Computed values

AlInSe2 in #160
functional: PBEsol
formation energy: -0.61 eV/atom

AuCNi3 in #221, substitutional copper on the gold site (CuAu), 1 out of 8
functional: PBEsol
remark: doubtful
net spin moment of the cell: 0.000 μB

Fe3Ir, film, in (100) orientation,, ~8 Å slab cut parallel to {0001} of the hexagonal parent structure, with Ru occupying the outermost Fe sites
functional: r2SCAN
remark: doubtful
work function: 5.06 eV

TiMoSe4 in Cm, neutral Mo-on-Ti antisite, 36-atom cell
functional: HSE06+D3(BJ)
density of states within about 0.4 eV of the Fermi level: 0.320 states/eV per atom

Ga2NTa4(100) surface in #55, 10.8 Å thick film
functional: HSE12s
density of states within about 0.2 eV of the Fermi level: 0.443 states/eV per atom

Ba2LaNbO6 in #87, neutral missing oxygen atom (VO) (6-fold site), 40-site supercell
functional: MS0
remark: doubtful: the moment doesn't fit the electron count, so bands are partly filled on this k-mesh
net spin moment of the cell: 1.333 μB
largest spin moment on one atom: 0.096 μB

martensitic Co2NbSn, neutral missing tin atom (VSn) (14-fold site), 32-site supercell
functional: PBEsol
mean outward shift of the defect site's first shell of neighbours: -0.208 Å
largest shift of a host atom: 0.551 Å

AlCo3Mn2(100) surface in #65, 7.9 Å thick film
functional: HSE06
net magnetic moment: 1.97 μB/atom

stannite-type CZTS, substitutional ruthenium on the zinc site (RuZn), 1 out of 5
functional: HSE06
remark: doubtful: a missing or small moment may come from starting with too little spin, or none
computed widest gap near the Fermi level: 0.837 eV
computed gap between filled and empty levels: 0.000 eV

Ag2Se4W in #121, freestanding sheet, 2L
functional: r2SCAN+rVV10
hole mass (harmonic mean over directions): 0.546 m_e

silver dicyanamide in #62, substitutional tellurium on the silver site (TeAg), 1 out of 8
functional: optPBE-vdW
largest spin moment on one atom: 0.285 μB

CN2VW2 in #187, substitutional molybdenum on the tungsten site (Mo_W), 1 out of 8
functional: r2SCAN
density of states within about 0.4 eV of the Fermi level: 0.353 states/eV per atom

La3Au2As4, (010) film, about 8 Å thick (on the ordered crystal's own axes), with P for the outermost As
functional: PBEsol
density of states within about 0.2 eV of the Fermi level: 0.273 states/eV per atom

CaHPZn in #166, neutral zinc self-interstitial (Zn_i), 32-site supercell
functional: HSE06
computed widest gap near the Fermi level: 0.703 eV
computed gap between filled and empty levels: 0.703 eV

CuMgRhSn in #216
functional: PBEsol
density of states within about 0.4 eV of the Fermi level: 0.412 states/eV per atom

Al4Mo(110) surface in #87, 9.3 Å thick film
functional: HISS
remark: doubtful: it includes the strain energy of another functional's geometry
surface energy: 1.82 J/m2

HfGe2BiO8 in I-4m2
functional: r2SCAN+D3(BJ)
density of states within about 0.4 eV of the Fermi level: 0.138 states/eV per atom

Ga2O7Si2 in #14, substitutional lead on the gallium site (PbGa), 1 out of 8
functional: r2SCAN
net spin moment of the cell: 1 μB
largest spin moment on one atom: 0.186 μB

Fe2MgSc3(101) surface in #123, 11.9 Å thick film
functional: HSE06
remark: doubtful: it includes the strain energy of another functional's geometry
surface energy: 0.19 J/m2

cubic perovskite potassium iron(II) fluoride, substitutional strontium on the potassium site (SrK), 1 out of 8
functional: r2SCAN
remark: doubtful: the cells may be in different spin or electronic states, so their differences needn't come from the stated change
density of states within about 0.4 eV of the Fermi level: 0.279 states/eV per atom

BaSi2 in P6/mmm, (10-11) surface, 11.6 Å film
functional: r2SCAN
work function: 3.00 eV

lutetium oxide(0001) surface in #167, 9.8 Å thick film
functional: HSE06
computed band gap: 3.31 eV
experiment: bulk Lu2O3 (Ia-3): band gap 5.5 eV (optical edge)

Mn2FeGa in F-43m, (110) surface, 6.0 Å film
functional: r2SCAN
net magnetic moment: 2.23 μB/atom

CaPtGa in P-6m2
functional: r2SCAN-L
density of states within about 0.4 eV of the Fermi level: 0.550 states/eV per atom